formula	symmetry	case	experiment	theory	remark	result
α-AgGaO₂	R3̄m	+2.25% (0001) biaxial strain	unstrained AgGaO2 (3-layer polytype, R-3m): a = 2.989, c = 18.534 Å (powder)	HSE06	-	lattice constant a 3.070 Å; lattice constant c 18.43 Å; density 6.942 g/cm³; mean distance to the nearest neighbour 2.042 Å; shortest distance from Ag to its first shell of neighbours 2.095 Å; longest distance from Ag to its first shell of neighbours 2.095 Å
SrPbHf₂O₆	Imm2	+1.5% (100) biaxial strain	-	PBEsol	-	volume 13.8 Å³ per atom
ZrAg3S4	P-43m	-	-	HSE06	doubtful: it includes the strain energy of another functional's geometry	formation energy -0.57 eV per atom
Hf₄N₃	R3̄m	-	-	r2SCAN	-	density of states within about 0.2 eV of the Fermi level 0.310 states/eV per atom
MgCo₂	Fd3̄m	-	-	LAK	-	net magnetic moment 1.13 μB per atom
ordered Cd₀.₂₅Hg₀.₇₅S	Pmm2	-	-	rMS-RPBEl	doubtful: it includes the strain energy of another functional's geometry	energy relative to the I-42m order -0.238 meV/atom
Pd5P	Cmme	-	-	vdW-DF3-opt1	-	theoretical band gap 0.00 eV
Al₂W₅	R3̄m	-	-	r2SCAN+D3(BJ)-ATM+SOC	-	density of states within about 0.2 eV of the Fermi level 0.690 states/eV per atom
CrTi2Te4	C2/m	spins parallel	-	BEEF-vdW	-	theoretical band gap 0.00 eV
PtPdAuGa	P4mm	-	-	HSE06	-	density of states within about 0.2 eV of the Fermi level 0.233 states/eV per atom; mean Fermi velocity 10.31 10⁵ m/s; shear modulus (Hill average) 48.13 GPa; Young's modulus (Hill average) 132.3 GPa; elastic constant C11 236.1 GPa; elastic constant C12 137.4 GPa
Mg4PdPt2	R-3m	-	-	WC	doubtful: it includes the strain energy of another functional's geometry	formation energy -0.71 eV per atom
L12 TiCo₃	Pm3̄m	-	-	PBEsol+SOC	-	net magnetic moment 0.62 μB per atom